DFT results

formula & symmetry & system & observed & theory & remark & result \\
\hline
Ru$_9$Ir & P$\bar{6}$m2, no. 187 & - & - & r²SCAN & - & lattice constant a 2.707 Å; length of lattice vector c 21.37 Å \\
Sb2SSeTe & C2/m & sheet, 2 layers & - & HISS & - & calculated minimum direct band gap 0.700 eV \\
Ba$_4$NaAgLi$_2$Te$_4$F$_4$ & I$\bar{4}$2m, no. 121 & - & - & DFT-LDA & - & calculated band-gap energy 2.22 eV \\
Nb5W4Al & P4/mmm & neutral Al-on-W antisite (14-fold site), 40-atom cell, from the pure elements & - & PET-OMAD-S (machine-learned potential) & - & formation energy -0.19 eV \\
Cs$_2$PtHgBr$_6$ & I4/mmm, no. 139 & (100) face, 3.9-Å-thick slab & - & r²SCAN & - & conduction band minimum below the vacuum level 4.04 eV \\
ScNi$_2$Au & P4/mmm, no. 123 & neutral Sc-on-Au antisite, 32 atoms/cell & - & r²SCAN & - & DOS near E$_F$ (about ±0.4 eV) 0.339 states/eV per atom \\
HfNbAg & P4/nmm & - & - & OFR2 & - & DOS near E$_F$ (about ±0.2 eV) 0.798 states/eV per atom \\
Y3PtZn3Si2 & P-62m & - & - & HSE & - & calculated band-gap energy 0.00 eV \\
NbW$_2$Mo$_3$ & Cmmm, no. 65 & (100) face, 9.0-Å-thick slab & - & GGA-PBEsol & - & WF 4.71 eV \\
Co4Pd3Ni3 & P3m1 & In substituting for Pd (site 1 of 3), 8.33% In & - & GGA-PBEsol & - & DOS near E$_F$ (about ±0.4 eV) 1.123 states/eV per atom; spin polarisation near the Fermi level -63.27 %; net spin magnetic moment per cell 38.96 Bohr magnetons; highest spin moment of any atom 1.904 Bohr magnetons \\
ScAgZrS$_4$ & Imma, no. 74 & - & - & DFT-LDA & - & CBM effective mass 0.23 m₀ \\
PuNTe & P4/nmm, no. 129 & - & - & HSE06+D3(BJ) & - & highest spin moment of any atom 3.842 Bohr magnetons \\
Rh$_6$NiAl$_5$ & Cmmm, no. 65 & Sn-for-Al substitution (site 1 of 3), on 1 of 15 sublattice sites & - & HSE & doubtful: the cells may be in different spin or electronic states, so their differences needn't come from the stated change & DOS near E$_F$ (about ±0.4 eV) 0.158 states/eV per atom; spin polarisation near the Fermi level -16.33 %; net spin magnetic moment per cell 5.465 Bohr magnetons \\
Sc$_2$ZrGa$_9$ & P4/mmm, no. 123 & - & - & GGA-PBEsol & - & DOS near E$_F$ (about ±0.4 eV) 0.355 states/eV per atom \\
WSi & P4/nmm, no. 129 & (101) face, 11.0-Å-thick slab & - & HISS & - & DOS near E$_F$ (about ±0.2 eV) 0.188 states/eV per atom \\
Ti2Nb2In & - & (010) film, about 11 Å thick (on the ordered crystal's own axes), with Ga for the outermost In & - & GGA-PBEsol & - & total magnetic moment per atom 0.02 μB/atom \\
NiPS & Pca2$_1$, no. 29 & neutral vacant S site, 24 atoms/cell & - & r²SCAN & - & average displacement of first-nearest-neighbor atoms away from the defect site -0.004 Å; largest displacement magnitude among host-lattice atoms 0.252 Å \\
SrIn$_2$Bi & - & (100)-oriented film, ≈10-Å-thick layer with the outermost In substituted by Tl, indices in the ordered crystal's lattice basis & - & HISS+SOC & - & calculated band-gap energy 0.00 eV \\
MnAsS$_4$ & - & neutral S-on-As antisite in a sheet, 36 atoms/cell & - & GGA-PBEsol & - & WF 5.54 eV \\
MgHgZnS$_3$ & P3m1, no. 156 & neutral Mg self-interstitial, 48-site supercell, all Δμ = 0 relative to the elemental phases & - & MS-PBEl & doubtful: it includes the strain energy of another functional's geometry & formation energy 0.13 eV \\
MoVSe$_2$Te$_2$ & Pm, no. 6 & - & - & r²SCAN & - & DOS near E$_F$ (about ±0.4 eV) 0.420 states/eV per atom; spin polarisation near the Fermi level -27.70 %; highest spin moment of any atom 1.064 Bohr magnetons \\
NaCl-type PuSb & - & - & saturation moment per atom 0.34 μB (single crystal, 5 K, SQUID magnetization) & BEEF-vdW & - & total magnetic moment per atom 2.53 μB/atom \\
BaSr$_2$La$_4$O$_9$ & R3, no. 146 & - & - & HSE & - & density ρ 5.579 g/cm^3; average nearest-neighbour interatomic distance 2.364 Å; lattice constant a 6.239 Å; length of lattice vector c 26.82 Å; average distance d$_{avg}$ from Ba to the 3 nearest atoms 2.558 Å; average distance d$_{avg}$ from Sr to the 3 nearest atoms 2.512 Å \\
Nb3Te4 & P63/m & Cu substituting for Nb, 1 in 12 & - & HSE & - & substitution energy 1.43 eV \\
La3Ta2N6 & - & (101) film, about 12 Å thick, with Sb for the outermost Ta & - & GGA-PBEsol & - & average nearest-neighbour interatomic distance 2.124 Å; distance between the outermost atomic planes 11.73 Å; nearest-neighbor distance between a substituted site and the rest of the film 2.042 Å \\
BaAg$_2$Bi$_2$ & P2$_1$/m, no. 11 & - & - & WC & - & DOS near E$_F$ (about ±0.2 eV) 0.369 states/eV per atom \\
La$_4$RuIr & Cmmm, no. 65 & (010) face, 14.2-Å-thick slab & - & GGA-PBEsol & - & surface energy 0.76 J m⁻² \\
CoNi2CuAl4 & P4mm & neutral Ni vacancy (site 2 of 2), 32-atom cell & - & r²SCAN & - & average displacement of first-nearest-neighbor atoms away from the defect site -0.056 Å; largest displacement magnitude among host-lattice atoms 0.056 Å \\
In$_2$Ga$_4$AlSb$_7$ & Imm2, no. 44 & neutral H interstitial, 28-site supercell, all Δμ = 0 relative to the elemental phases & - & PET-OMat-S (machine-learned potential) & - & formation energy 0.97 eV \\
ScCrO4 & I41/amd & (110) surface, 4.8 Å film & - & PBEsol+SOC & - & E$_{vac}$ − E$_{VBM}$ 5.33 eV \\
MgZn$_4$O$_5$ & R3m, no. 160 & - & Zn0.8Mg0.2O (alloy, wurtzite, P63mc): optical gap 3.75 eV (film, 300 K, nominal composition, Mg fraction 0.1725 by EDX, Tauc plot of absorption) & r²SCAN & - & calculated widest gap in the density of states around E$_F$ 1.443 eV; calculated ε(lowest unoccupied) − ε(highest occupied) 1.443 eV \\
YAgTiS$_4$ & Imma, no. 74 & - & - & r²SCAN & - & calculated band-gap energy 0.19 eV \\